First-principles data

1. Se (space group #152): SCAN reciprocal of the direction-averaged inverse hole effective mass 0.244 m0 [experimental value: hole mass 1.4 m_e (trigonal, density-of-states)]
2. Ta3VO10 (space group #6): DFT (PBE) calculated energy band gap 1.41 eV
3. Mg2BiVN4 (space group #119), cell parameters taken from Mg2BiNbN4: DFT (PBEsol) total DOS at the Fermi energy 0.332 states/eV per atom
4. Mg2Mn3O8 (space group C2/m): WC V/N 10.1 Å³ per atom
5. SnReS4 (space group #10): r2SCAN+rVV10 V/N 20.3 Å³ per atom
6. Sc6FeTe2 (space group #189): MACE-MPA-0 (machine-learned potential) V/N 22.1 Å³ per atom
7. Al6Sb5As (space group #6), -3% uniaxial deformation along [100]: DFT (PBEsol) calculated minimum direct band gap 0.459 eV
8. RhAgCuIn (space group #47): DFT (PBEsol) enthalpy of formation -0.14 eV atom⁻¹
9. ordered Sn0.2Si0.8C (space group #156): DFT (PBE) reciprocal of the direction-averaged inverse hole effective mass 0.604 m0
10. tetragonal perovskite PbVO3, spin-restricted: PBE+D3(BJ) cell length a 3.868 Å, c-axis lattice parameter 3.879 Å, mass per unit volume 8.760 g/cm^3, nearest-neighbor distance averaged over all atoms 2.094 Å [experimental value: PbVO3 (P4mm): a = 3.804, c = 4.677 Å (300 K, diffraction)]
11. ordered Sn0.25Ge0.25Si0.5O2 (space group #10), (001) in-plane biaxial strain of +2.4%: DFT (PBE) calculated minimum direct band gap 1.834 eV
12. GaAl5As6 (space group P3m1): DFT (PBEsol) V/N 22.9 Å³ per atom
13. wolframite-type MgWO4 (space group P2/c), +1.6% biaxial strain in the (100) plane, other dimensions held: AM05 elastic strain energy 5.617 meV/atom, average in-plane stress (tensile positive) 4.811 GPa
14. MoSSe (space group #187): optB88-vdW V/N 19.7 Å³ per atom
15. InPO4 (space group #152), +3% shear, axes [1-100] and [11-20]: DFT (PBEsol) (remark: doubtful) reciprocal of the direction-averaged inverse hole effective mass 3.340 m0
16. Na5LiS6 (space group #38), (010) in-plane biaxial strain of +2.4%: WC reciprocal of the direction-averaged inverse hole effective mass 0.968 m0, elastic strain energy 4.790 meV/atom, average in-plane stress (tensile positive) 1.438 GPa